Simulation summary

formula & space group & system & functional & remark & result & experimental value \\
\hline
Hf$_2$PbBaO$_6$ & I4mm & - & r2SCAN & - & formation energy from the elements -3.20 eV atom⁻¹ & - \\
TiZrPb$_2$O$_6$ & P4mm & P4mm atomic arrangement with 33% mixed pairs & PBE & - & ρ$_{calc}$ 7.471 g/cm3; average nearest-neighbor distance 2.060 angstrom & - \\
Zn$_3$CdS$_2$Se$_2$ & R3m & biaxially strained by -1.2% in the (11$\bar{2}$0) plane & PBEsol & without LO-TO splitting & ω$_{max}$(Γ) 338 1/cm & - \\
ordered TiS$_{1.5}$Se$_{0.5}$ & - & two-dimensional crystal, uniaxial ε = -2% along the shortest lattice translation & GFN1-xTB (tight binding) & - & calculated direct band gap 0.526 eV & - \\
CoMnOS & Cm & uniaxially strained by -1% along [010] & PBE & - & atomic volume 13.6 Å³ per atom & - \\
NiRuGe$_2$ & P2$_1$ & - & PBE & - & smallest first-neighbour distance of ruthenium 2.461 angstrom; distance from Ru to its farthest first-shell neighbor 3.041 angstrom & - \\
ordered Hf$_{0.5}$Zr$_{0.5}$O$_2$ & Pc & - & PET-OMat-S (machine-learned potential) & - & atomic volume 11.9 Å³ per atom & - \\
W3MoSe8 & P-6m2 & - & PBE0@PBE & - & calculated direct band gap 2.453 eV & - \\
MoTiHf$_2$Si$_4$ & Pmmm & at 12 GPa & PBE & - & atomic volume 14.8 Å³ per atom & - \\
ordered Mg$_{0.5}$Zn$_{0.5}$O & R3m & -2.25% biaxial (10$\bar{1}$0) strain at constant perpendicular cell length & PBEsol & - & calculated direct band gap 1.673 eV & Mg0.5Zn0.5O (alloy, P63mc): band gap = 4.5 eV (film) \\
hcp Al & P6$_3$/mmc & biaxially strained by -0.8% in the (0001) plane & SevenNet-l3i5 (machine-learned potential) & - & elastic strain energy 0.765 meV per atom; ⟨σ$_∥$⟩ (tension positive) -0.973 GPa & - \\
B1 CdO & - & - & SevenNet-l3i5 (machine-learned potential) & - & atomic volume 13.7 Å³ per atom & volume = 12.94 Å³/atom (diffraction) \\
LiInNCl & R3m & - & PBE & - & CBM effective mass 0.17 mₑ & - \\
Cd2PtZn & P4/mmm & - & rSCAN & - & density of electronic states g(E) within roughly 0.2 eV on either side of the Fermi level 0.323 states/eV per atom; mean carrier speed at the Fermi energy 10.29 10⁵ m/s & - \\
Ba4Ta2O9 & P63/m & - & r2SCAN & - & calculated direct band gap 4.592 eV & - \\
NbAlO$_4$ & P$\bar{4}$m2 & - & LAK & - & formation energy from the elements -2.84 eV atom⁻¹ & - \\
WAs & I4$_1$md & - & PBE & - & atomic volume 16.8 Å³ per atom & - \\
NbSbCl & R3m & - & PET-MAD-S 1.6 (machine-learned potential) & doubtful: it includes the strain energy of another functional's geometry & formation energy from the elements -0.66 eV atom⁻¹ & - \\
MoSeTe & P$\bar{6}$m2 & uniaxially strained by +0.75% along [1$\bar{1}$00] & PBE+D3(BJ) & - & elastic strain energy 0.503 meV per atom; σ$_{uniaxial}$ (tensile > 0) 1.113 GPa & - \\
half-Heusler MgNiBi & F-43m & - & PET-OMat-S (machine-learned potential) & - & formation energy from the elements -0.18 eV atom⁻¹ & - \\
WMo$_2$TiTe$_8$ & Pmm2 & +3% biaxial (010) strain at constant perpendicular cell length & r²SCAN+rVV10 & - & density of electronic states g(E) within roughly 0.4 eV on either side of the Fermi level 0.336 states/eV per atom & - \\
ordered Sn$_{0.5}$Si$_{0.5}$S$_2$ & C2 & - & MACE-MPA-0 (machine-learned potential) & - & formation energy from the elements -0.41 eV atom⁻¹ & - \\
CuAu-ordered Al$_{0.5}$In$_{0.5}$As & P$\bar{4}$m2 & - & PBEsol & - & lattice parameter a 4.158 angstrom; c-axis length 5.874 angstrom; ρ$_{calc}$ 4.769 g/cm3; average nearest-neighbor distance 2.512 angstrom; smallest first-neighbour distance of indium 2.617 angstrom; distance from In to its farthest first-shell neighbor 2.617 angstrom & - \\
Ba2TiSnO6 & Amm2 & +0.8% uniaxial strain along [001] & rigid-ion Morse (force field) & doubtful & atomic volume 13.5 Å³ per atom & - \\